We ran HSE06 on Au4In3Sb [Cmmm] (remark: doubtful: it includes the strain energy of another functional's geometry) and found that its formation energy is -0.09 eV per atom.

We ran r2SCAN+D3(BJ) on rhombohedral CH6F6N3As [R-3m] (P = 1.5 GPa) (remark: without LO-TO splitting) and found that its highest zone-center phonon frequency is 3705 cm⁻¹.

We ran HSE06 on Fe2Pt [P-3m1] (at 10 GPa) and found that its net magnetic moment is 2.31 μB per atom.

We ran r2SCAN+SOC on orthorhombic SrAuIn intermetallic [Pnma] (under biaxial strain of +2.25% in the (001) plane, other dimensions fixed) and found that its density of states within about 0.4 eV of the Fermi level is 0.486 states/eV per atom.

We ran PBEsol+D3 on monoclinic Ge3As2Sb [C2/m] ((001)-plane biaxial strain: +3%) (remark: doubtful: it relaxed to a cell whose proportions differ from the given one's by over 8%) and found that its volume is 25.2 Å³ per atom.

We ran PBEsol on tetragonal rubidium nickel chloride Rb2NiCl5 [I4mm] (remark: without LO-TO splitting) and found that its highest zone-center phonon frequency is 361 cm⁻¹.

When tetragonal ordered Sr0.8Ba0.2S [I4/m] is calculated with r2SCAN, the hole mass (harmonic mean over directions) is 0.577 m_e.

When tetragonal UAsTe [P4/nmm] ((001)-plane biaxial strain: +1.5%) is calculated with MACE-MPA-0 (machine-learned potential) (remark: without LO-TO splitting), the highest zone-center phonon frequency is 158 cm⁻¹.

When TiZrTaSe6 [P3m1] (-1.5% biaxial strain in the (0001) plane) is calculated with LDA, the density of states within about 0.2 eV of the Fermi level is 0.408 states/eV per atom.

We ran r2SCAN on monoclinic Sr2TeSeV4O16 [C2/m] (P = 4.5 GPa) and found that its hole mass (harmonic mean over directions) is 1.755 m_e.

We ran LDA on triclinic C16H11IO [P1] (remark: doubtful) and found that its mean electron effective mass is 4.96 electron masses.

When TiCu2Al [P63/mmc] (-0.75% biaxial strain in the (0001) plane) is calculated with PBEsol, the volume is 13.6 Å³ per atom. When unstrained TiCu2Al (Fm-3m) is measured, the volume is 13.66 Å³/atom (diffraction).

When AgInSe2 [P42/m] (-1% uniaxial strain along [100]) is calculated with HSE06, the theoretical smallest direct gap is 3.536 eV, the hole mass (harmonic mean over directions) is 1.067 m_e, the energy relative to the unstrained cell is -0.126 meV/atom and the uniaxial stress, positive in tension is -0.090 GPa. As measured, unstrained AgInSe2 (chalcopyrite, I-42d) has a band gap of 1.2 eV (298 K).

We ran PBEsol on triclinic Co2NiIr2Al5 intermetallic [P-1] (P-1 ordered phase) and found that its formation energy is -0.74 eV per atom.

We ran MACE-MPA-0 (machine-learned potential) on L12 TiRh3 ((110)-plane biaxial strain: +1.2%) and found that its volume is 14.6 Å³ per atom. In experiments on unstrained TiRh3 (Pm-3m), the volume is 13.96 Å³/atom (diffraction).

When SrSnO3 [Imma] (+1.2% uniaxial strain along [010]) is calculated with PBEsol+D3(BJ), the mean electron effective mass is 0.35 electron masses.

When rhombohedral rubidium magnesium phosphide RbMg4P3 [R-3m] is calculated with r2SCAN, the volume is 24.0 Å³ per atom.

When Fe3Pt2Ni [C2/m] (at 9 GPa) is calculated with PBEsol+DMFT, the largest lasting moment of a d shell in the paramagnet is 2.284 μB and the largest instantaneous moment of a d shell is 2.629 μB.

When V2Co [P-3m1] is calculated with RPA@PBEsol (remark: doubtful: it includes the strain energy of another functional's geometry), the formation energy is -0.07 eV per atom.

When monoclinic calcium lanthanum yttrium telluride CaLaY2Te4 [P2/m] ([001] axis strained uniaxially by +1.6%) is calculated with r2SCAN, the longest distance from Y to its first shell of neighbours is 3.148 Å and the mean transverse strain is -0.570 %.

When W [Im-3m] is calculated with GFN1-xTB (tight binding), the volume is 17.1 Å³ per atom. Measurements on it find a volume of 15.85 Å³/atom (298 K, diffraction).

We ran MACE-MPA-0 (machine-learned potential) on trigonal tin bismuth selenide Sn3Bi2Se6 [P-31m] and found that its volume is 30.1 Å³ per atom.

We ran optB88-vdW on rhombohedral ordered InMo0.5W0.5N3 [R3] (remark: doubtful: it includes the strain energy of another functional's geometry) and found that its formation energy is -0.36 eV per atom.

We ran PBEsol on beta-dichromium nitride (P = 16 GPa) and found that its density of states within about 0.2 eV of the Fermi level is 0.997 states/eV per atom.